Within r²SCAN, the (02-21) surface of Mg2RhCu3 in R-3m is found to have a WF of 4.07 eV.
Within RPBE, the (20-1) AuPd₄B surface in C2/c, No. 15 is found to have a RPBE ΔE_ads(*H) of -0.30 eV.
Within r²SCAN, Ba₃Ge₅ in Cmcm, No. 63 is found to have a ΔE_f of -0.64 eV per atom.
Within r²SCAN, TiTa4W3 in Pmmm is found to have a rigidity modulus of 79 GPa and a modulus of elasticity of 212 GPa.
Experiment gives Sr2FeWO6 (P21/c) a volume of 12.57 Å³/atom (diffraction). Sr2FeWO6 in P21/c was studied in r²SCAN, where its volume equals 12.4 Å³/atom.
the (010) MgP₂ surface in C2/c, No. 15 was studied in r²SCAN, where its surface formation energy equals 0.70 J/m2.
Within the study of adsorption in HSE06+D4 (starting from r2SCAN's structures), the (103) surface of LaIr5Si2 in Immm is found to have an energy of adsorption of hydrogen from D4-corrected HSE06 of -1.02 eV, a HSE06-D4 adsorption energy of CO of -2.53 eV and a HSE06-D4 adsorption energy of H relative to that of CO of 1.51 eV.
A Bᵢ center in Zr₄N₅ in C2/m, No. 12 was studied in r²SCAN, where its single-atom boron binding energy in the host equals -1.95 eV, its effective volume of one added boron atom equals 1.9 Å^3 and its change in total magnetic moment of the cell on adding one B atom equals 0.00 μB.
Within r2SCAN+rVV10, the (20-1) In₂CdCu₂Se₅ surface in Cm, No. 8 is found to have a surface formation energy of 0.61 J/m2.
Within HSE06, ordered Mg₀.₂Hg₀.₈Te in I-4m2, No. 119 is found to have a net spin moment of 0.00 Bohr magnetons per atom.
In experiments on HfGeS (P4/nmm), the density is 9.09 g/cm³ (tetragonal, X-ray density). HfGeS in P4/nmm, No. 129 was studied in r2SCAN+rVV10, where its crystallographic density D_x equals 9.11 g/cc, its formation energy with respect to competing phases equals -63 meV per atom, its cohesive energy of the solid equals 5.84 eV per atom and its density of states at the Fermi level equals 0.13 per eV per atom.
Within r²SCAN, ordered Ti₅Ge₁.₅Si₁.₅ in P-62m, No. 189 is found to have a rigidity modulus of 96 GPa and a modulus of elasticity of 235 GPa.
Zn₂MgS₃ in Cmc2₁, No. 36 (start: r²SCAN) was studied in GW (G₀W₀@r2SCAN), where its computed VBM–CBM gap equals 4.34 eV.
Al₇BN₈ in Cm, No. 8 was studied in r²SCAN, where its ΔE_f equals -1.46 eV per atom.
Within r2SCAN+rVV10, Cu6VWSe8 in F-43m is found to have a volume of 21.5 Å³/atom.
Au₇Ag in Fm-3m, No. 225 was studied in r2SCAN+rVV10, where its net spin moment equals 0.00 Bohr magnetons per atom.
Within QSGW with the vertex, Zn₃TeS₂ in Cc, No. 9 is found to have an E_g (QSGW with vertex corrections) of 3.13 eV and a minimum direct band gap from QSGW with vertex corrections of 3.13 eV.
Zr₁₅Lu₁₆SiO₅₆ in Cm, No. 8 was studied in r²SCAN, where its crystallographic density D_x equals 6.19 g/cc, its formation energy with respect to competing phases equals 131 meV per atom and its cohesive energy of the solid equals 7.28 eV per atom.
Within r²SCAN, GaNi₂Tb₆ in Immm, No. 71 (remark: 4f moments left out) is found to have a net spin moment of 0.00 Bohr magnetons per atom.
Within r²SCAN, ZnZrNb2O8 in C2/c is found to have a bulk modulus K of 133 GPa.
Within r²SCAN, Co₃Pa in Pm-3m, No. 221 is found to have a computed VBM–CBM gap of 0.00 eV.
The (100) surface of La4Mg3Ir2 in P2/m was studied in r²SCAN, where its DFT-r2SCAN adsorption energy of atomic hydrogen equals -0.56 eV, its CH₃ adsorption energy using the regularized-restored SCAN (r²SCAN) functional equals 0.20 eV and its r2SCAN adsorption energy of H relative to that of CH₃ equals -0.76 eV.
Mg₃Se₂S in Cc, No. 9 was studied in DD-RSH-CAM with spin-orbit coupling, where its computed VBM–CBM gap equals 4.71 eV.
Within r2SCAN+rVV10, AlZn₂AgS₄ in I-42m, No. 121 is found to have a ΔE_f of -0.93 eV per atom.
Within HSE06, Mg2CdZn2S5 in Cmc21 is found to have a volume of 22.1 Å³/atom.
TiMg₆O₈ in Fm-3m, No. 225 was studied in r²SCAN, where its crystallographic density D_x equals 3.57 g/cc, its formation energy with respect to competing phases equals 32 meV per atom and its cohesive energy of the solid equals 5.54 eV per atom.
Within r²SCAN, Bi₂Ag₄O₅ in Pnna, No. 52 is found to have a rigidity modulus of 18 GPa and a modulus of elasticity of 48 GPa.
The (010) surface of Ir8SbAs23 in Pm was studied in r²SCAN, where its WF equals 4.95 eV.
Within r²SCAN, the (02-21) surface of Mn4Co3 in R-3 is found to have a surface formation energy of 2.49 J/m2.
Within r2SCAN+rVV10, CrAgP₂S₆ in C2/c, No. 15 is found to have a crystallographic density D_x of 3.41 g/cc, a formation energy with respect to competing phases of 12 meV per atom and a cohesive energy of the solid of 3.74 eV per atom.
the (010) CdYCsSe₃ surface in Cmcm, No. 63 was studied in r2SCAN+rVV10, where its ionisation energy I at the semilocal level equals 3.30 eV and its E_vac − E_CBM (semilocal DFT) equals 0.64 eV.
CuHgF4 in I4/mcm (face: (0 0 1)) was studied in r2SCAN, with faces that a learned potential relaxed and DFT didn't, where its nanoparticle formation energy ΔE_f at a size of 5 nm, using slab models relaxed only with a machine-learned interatomic potential equals -1.675 eV per atom.